We ran DFT-PBEsol on 39R-carborundum (+2.25% uniaxial strain along [0001]) and found that its hole mass (harmonic mean over directions) is 0.706 m_e, its energy relative to the unstrained cell is 8.443 meV/atom and its uniaxial stress, positive in tension is 11.54 GPa. In the lab, unstrained SiC (6H, P63mc) shows a hole mass of 1 m_e.
We ran DFT-PBEsol on ordered Ta0.25Nb0.75Se2 (space group P2/m) and found that its density is 7.107 g/cm³, its mean distance to the nearest neighbour is 2.547 Å, its lattice constant a is 5.749 Å, its lattice constant b is 3.398 Å, its lattice constant c is 13.05 Å and its β of the conventional cell is 90.02 °.
When Ga3PAs2 (space group I-4m2) is calculated with SevenNet-l3i5 (machine-learned potential), the shear modulus (Hill average) is 33.58 GPa, the Young's modulus (Hill average) is 86.05 GPa, the elastic constant C11 is 116.3 GPa, the elastic constant C12 is 29.94 GPa, the elastic constant C13 is 49.91 GPa and the elastic constant C33 is 97.69 GPa.
When TbCo6Ga6 (space group Immm) is calculated with DFT-PBE, the lattice constant a is 5.052 Å, the lattice constant b is 8.192 Å and the lattice constant c is 8.629 Å.
When Al2NbSbO8 (space group Cm) is calculated with r2SCAN+D3(BJ), the mean electronic relative permittivity is 3.663 and the long-wavelength refractive index (mean over directions) is 1.914.
We ran DFT-PBEsol on PbCdTe2 (space group Cm) and found that its volume is 37.6 Å³/atom.
When GeTi2SnO6 (space group P4/mmm) is calculated with MACE-MPA-0 (machine-learned potential), the formation energy is -2.21 eV/atom.
We ran DFT-PBEsol on a 2D sheet of Hf2SnS3Se3 and found that its ionization energy is 5.98 eV.
When Ba2BiTaO6 (space group Pmm2) (+4.5% biaxial strain in the (001) plane, other dimensions held) is calculated with DFT-PBE, the calculated smallest direct gap is 2.212 eV. As measured, Ba2BiTaO6 (R-3) has a band gap of 3.2 eV (film, 40 nm, optical absorption).
When CdNi2O4 (space group I41/amd) is calculated with PBE+U, the lattice constant a is 5.847 Å and the lattice constant c is 9.397 Å.
When Ag4CuAl5 (space group P-6m2) (-0.75% uniaxial strain along [0001]) is calculated with EAM (force field) (remark: doubtful: it relaxed to a cell whose proportions differ from the given one's by over 8%), the volume is 16.3 Å³/atom.
We ran r2SCAN+D4 on ordered AlSe0.75S0.25 (space group P3m1) and found that its hole mass (harmonic mean over directions) is 0.490 m_e.